GFN1-xTB (tight binding) run on Ge9Sn [I-4], +1.6% biaxial strain in the (001) plane finished: volume per atom = 25.3 Å³ per atom
WC run on K3SbBr6 [Fm-3m, #225] finished: volume per atom = 38.3 Å³ per atom
LDA run on ordered InP0.5Sb0.5 [P-4m2, #115], pressure: 6 GPa finished: volume per atom = 21.5 Å³ per atom
CHGNet 0.3.0+D3(BJ) (machine-learned potential) run on K2PdHg2Cl8 (potassium palladium mercury chloride) [C2/m, #12], +3% biaxial strain parallel to (100) (remark: doubtful: it relaxed to a cell whose proportions differ from the given one's by over 8%) finished: volume per atom = 27.1 Å³ per atom
r²SCAN run on ZrPo [P6_3/mmc, #194], uniaxial strain ε = +1% along [1-100] finished: volume per atom = 26.2 Å³ per atom [experiment: unstrained ZrPo (P63/mmc): volume 24.30 Å³/atom (diffraction)]
PET-OMat-S (machine-learned potential) run on Mn2MoN (manganese molybdenum nitride) [R-3m, #166] (remark: not the ground state) finished: volume per atom = 11.3 Å³ per atom
HSE06 run on Sc2Ni6B (scandium nickel boride) [Fm-3m, #225], uniaxial strain ε = +2.4% along [110] finished: volume per atom = 11.8 Å³ per atom
vdW-DF3-opt2 run on C2ZnN2Te2 [C2/m], at 0.5 GPa finished: volume per atom = 21.8 Å³ per atom
MACE-MPA-0 (machine-learned potential) run on Pd6Mn5Fe intermetallic [C2/m, #12] (remark: not the ground state) finished: volume per atom = 15.1 Å³ per atom
PBEsol run on ordered TiCo2Ga0.5Al0.5 [P4/mmm, #123], P4/mmm-ordered, unlike-pair fraction 100% finished: volume per atom = 11.9 Å³ per atom
PBEsol run on Co3CuNi4 intermetallic [P2/m, #10] finished: volume per atom = 10.5 Å³ per atom
rev-vdW-DF2 run on ordered Cu2Hf0.5Zr0.5Se3 [Pm, #6], uniaxial strain ε = +1.6% along [010] finished: volume per atom = 21.7 Å³ per atom
PET-OMat-S (machine-learned potential) run on Ti2VIr2CoAl2 [P-4m2], P-4m2 order with 100% unlike pairs finished: volume per atom = 14.1 Å³ per atom
PET-OMat-S (machine-learned potential) run on Ir3CuN (iridium copper nitride) [Pm-3m, #221] finished: volume per atom = 13.3 Å³ per atom
r2SCAN+rVV10 run on LuIrFeB2 (lutetium iridium iron boride) [I-4m2, #119] finished: volume per atom = 12.3 Å³ per atom
r²SCAN run on wolframite-type ScTaO4, uniaxial strain ε = +2.4% along [010] finished: volume per atom = 11.8 Å³ per atom
r2SCAN+rVV10 run on MoSe2 (molybdenum selenide) [R-3m, #166] finished: volume per atom = 20.4 Å³ per atom
PBEsol run on Zr6MnSn2 intermetallic [P-62m, #189], pressure: 6 GPa finished: volume per atom = 19.8 Å³ per atom
HSE03 run on W2CoPtSi2 (tungsten cobalt platinum silicide) [R-3m, #166] finished: volume per atom = 16.0 Å³ per atom
Stillinger-Weber (force field) run on ordered Hg0.5Zn0.5Se [Cm, #8], uniaxial strain ε = -0.75% along [11-20] finished: volume per atom = 25.2 Å³ per atom
MACE-MPA-0 (machine-learned potential) run on ScF3 (scandium fluoride) [Pm-3m, #221], uniaxial strain ε = -3% along [110] finished: volume per atom = 16.8 Å³ per atom [experiment: unstrained ScF3 (Pm-3m): volume 16.15 Å³/atom (300 K, diffraction)]
r²SCAN run on Lu4AsTe3 [Cmmm, #65] finished: volume per atom = 26.5 Å³ per atom
SOGGA run on B19 TiPd [Pmma] finished: volume per atom = 14.9 Å³ per atom [experiment: TiPd (Pm-3m): volume 16.08 Å³/atom (diffraction)]
GFN1-xTB (tight binding) run on 4H-Ge [P63/mmc], +2% uniaxial strain along [0001] finished: volume per atom = 24.6 Å³ per atom [experiment: unstrained Ge (Fd-3m): volume 22.63 Å³/atom (298 K, diffraction)]